## InAgZr$_2$ [No. 123], (110)-oriented surface, 8.8 Å thin film
HSE06 results
computed band gap: 0.00 eV

## CoIrLaO$_6$ [No. 149], (11$\bar{2}$0)-oriented surface, 7.6 Å thin film
r2SCAN results
remark: doubtful: the run may have ended in a false, metastable or unconverged electronic or spin state
surface energy: 1.34 J/m2

## Pt$_2$CoGe$_4$ [No. 12]
r2SCAN results
density of states within about 0.2 eV of the Fermi level: 0.318 states/eV per atom

## vacancy-ordered double perovskite PtCs$_2$I$_6$
r2SCAN results
lattice constant a: 11.57 Å
measured: a = 11.37 Å (powder)

## TlRbI$_2$ [No. 166], (10$\bar{1}$0)-oriented surface, 7.2 Å thin film
r2SCAN results
electron affinity: 1.68 eV

## B1 ScN, titanium replacing scandium, 1-in-16 replacement
PBEsol results
substitution energy: 0.04 eV

## InCuHf$_2$ [No. 139], (100)-oriented surface, 4.4 Å thin film
PBEsol results
ionization energy: 4.13 eV

## Sc3RhIn3Sn2 [P-62m], (10-10) surface, 19.0 Å film
HISS results
density of states within about 0.2 eV of the Fermi level: 0.261 states/eV per atom

## In$_4$Au$_5$Ni [No. 2], silver replacing indium (next to 4 Au and 2 Ni), 1-in-12 replacement
PBEsol results
density of states within about 0.4 eV of the Fermi level: 0.391 states/eV per atom

## SrRuSb2 [P4/nmm], (100) surface, 6.5 Å film
r2SCAN results
remark: doubtful
density of states within about 0.2 eV of the Fermi level: 0.581 states/eV per atom

## MnSrTeO$_6$ [No. 149]
r2SCAN0 results
computed widest gap near the Fermi level: 5.136 eV
computed gap between filled and empty levels: 5.136 eV
largest spin moment on one atom: 2.800 μB

## Ga$_5$AlCu$_4$Sc$_2$ [No. 65]
r2SCAN results
remark: doubtful: the cell and its end members may not have kept one structure
energy of mixing from ScCu2Al3 and ScCu2Ga3 in the P6/mmm structure: -8.419 meV/atom